Formula & Space group & Method & Mean atomic volume [Å^3/atom] & observed \\
\hline
tin(IV) oxide & P6$_2$22 & DFT-LDA & 22.2 & SnO2 (P42/mnm): volume = 11.91 Å³/atom (diffraction) \\